fcc Co by GGA-PBE -> C12 174.4 GPa, C44 147.2 GPa, largest on-site spin moment 1.731 μ_B, VRH Poisson's ratio 0.293, polycrystalline longitudinal elastic wave velocity v_l 6.293 km/s, transverse wave speed c_T in a polycrystalline solid 3.406 km/s [experiment: C12 = 160 GPa (298 K), C44 = 92 GPa (298 K), Poisson's ratio = 0.337 (β (fcc), 298 K); Co (P63/mmc): longitudinal speed of sound = 5.827 km/s (298 K), transverse speed of sound = 3.1 km/s (293 K); Co (cubic close-packed (fcc), nanocrystalline, Fm-3m): ordered moment = 1.8 μB (film, 21.6 nm, for Co, 300 K, SQUID magnetometry)]
Ba4AlFeNb2O12 (Amm2), +4.5% uniaxial strain along [010], other dimensions held by vdW-DF-cx -> largest on-site spin moment 3.900 μ_B
In2BAlN4 (Cm) by GGA-PBE -> lowest Γ-point phonon frequency excluding acoustic modes (imaginary reported as negative) -372.8 cm⁻¹
rhombohedral ordered In0.5Ga0.5S (R3m) by DFT-LDA -> harmonic mean of the directional hole effective masses 0.245 mₑ
α-quartz SiO2, +1.6% biaxial strain in the (0001) plane, other dimensions held by Vashishta (force field) -> strain energy per atom 1.726 meV per atom, mean in-plane normal stress in the tension-positive convention 1.325 GPa
rhombohedral NbMoS4 (R3m) by PBE+D3(BJ) -> V/N 18 Å³/atom
orthorhombic TiTaSi2 (Pmm2) by GGA-PBE -> density of electronic states g(E) within roughly 0.2 eV on either side of the Fermi level 0.566 states/eV per atom
tetragonal Ba2MnVSb4 (I-4m2), +1.5% biaxial strain in the (001) plane by GGA-PBEsol (remark: not the ground state) -> magnetic moment 0.6 μB/atom
orthorhombic Mn3Fe5 (Cmm2), at 12 GPa by GGA-PBEsol -> length of lattice vector a 2.727 Å, b-axis lattice constant 3.853 Å, cell length c 15.59 Å, mass per unit volume 9.006 g/cm³, average distance from each atom to its closest neighbor 2.355 Å, shortest Fe–neighbor distance in the first coordination shell 2.360 Å
zincblende CdSe (F-43m) by r²SCAN -> compression modulus 52 GPa [experiment: CdSe (wurtzite, P63mc): bulk modulus = 53 GPa]
CrSi2 (P6422) by r²SCAN -> calculated energy gap 0.6 eV [experiment: band gap = 0.3 eV (approximate value)]
Sr6N2BiSb (Fm-3m) by GGA-PBE -> V/N 29 Å³/atom
trigonal HfSSe (P3m1) by optB88-vdW -> V/N 24 Å³/atom
Ca3AsSb (Pmm2), +2% biaxial strain in the (001) plane, other dimensions held by GGA-PBE -> lowest Γ-point phonon frequency excluding acoustic modes (imaginary reported as negative) 69.60 cm⁻¹
SrAl2B2S7 (R32) by GGA-PBEsol -> CBM effective mass 0.96 mₑ
KLaTi2O6 (I-42m) by GGA-PBEsol -> enthalpy of formation -3.1 eV/atom
monoclinic SnHfSiO6 (P2) by HSE06@PBE -> calculated energy gap 5.3 eV
rhombohedral ordered Ga0.8Al0.2N (R3m) by PET-MAD-S 1.6 (machine-learned potential) -> enthalpy of formation -0.9 eV/atom
Pt2PdRuSi4 (Pm) by GGA-PBE -> density of electronic states g(E) within roughly 0.2 eV on either side of the Fermi level 0.279 states/eV per atom
tetragonal Sr2HfNbO6 (I4/m), -0.75% biaxial strain in the (100) plane by PET-OMat-S (machine-learned potential) -> V/N 14 Å³/atom
2H-AlP, -1.2% biaxial strain in the (11-20) plane by WC -> lowest Γ-point phonon frequency excluding acoustic modes (imaginary reported as negative) 93.66 cm⁻¹
Cs2SeBr6 (Fm-3m), +1% biaxial strain in the (001) plane by GGA-PBEsol (remark: without LO-TO splitting) -> top zone-centre optical mode 217 cm⁻¹
trigonal ordered NbSe1.5Te0.5 (P3m1) by PBE+D3(BJ) -> V/N 22 Å³/atom
VS2, two-dimensional (2D) nanosheet, +1.5% uniaxial strain in its plane, at right angles to a shortest lattice vector by r²SCAN (remark: without LO-TO splitting) -> top zone-centre optical mode 437 cm⁻¹
W3S5Se (Cm), +1% biaxial strain in the (001) plane by PBE+D3(BJ) -> V/N 18 Å³/atom
monoclinic In7P4As3 (Cm), +2.4% biaxial strain in the (001) plane, other dimensions held by r²SCAN -> calculated energy gap 0.3 eV
cubic Au3Pb (Fm-3m) by PET-OMat-S (machine-learned potential) -> lowest Γ-point phonon frequency excluding acoustic modes (imaginary reported as negative) 62.19 cm⁻¹
body-centered tetragonal ZnO, +1% uniaxial strain along [001] by SevenNet-l3i5 (machine-learned potential) -> strain energy per atom 0.443 meV per atom, uniaxial stress (+ tensile, − compressive) 1.099 GPa
trigonal In5GaSe5S (P3m1), -1.5% uniaxial strain along [1-100] by PBE+D3(BJ) -> CBM effective mass 0.08 mₑ
hexagonal HfRuP (P-62m), -3% biaxial strain in the (11-20) plane, other dimensions held by GGA-PBEsol -> density of electronic states g(E) within roughly 0.2 eV on either side of the Fermi level 0.556 states/eV per atom, mean in-plane normal stress in the tension-positive convention -19.43 GPa
orthorhombic NiAg2 (Immm) by GGA-PBEsol -> density of electronic states g(E) within roughly 0.2 eV on either side of the Fermi level 0.662 states/eV per atom, mean Fermi velocity ⟨v_F⟩ 4.331 10⁵ m/s
trigonal ordered Hg0.5Cd0.5Se (P3m1), on the lattice of HgZnSe2 by r²SCAN -> calculated minimum direct band gap 0.308 eV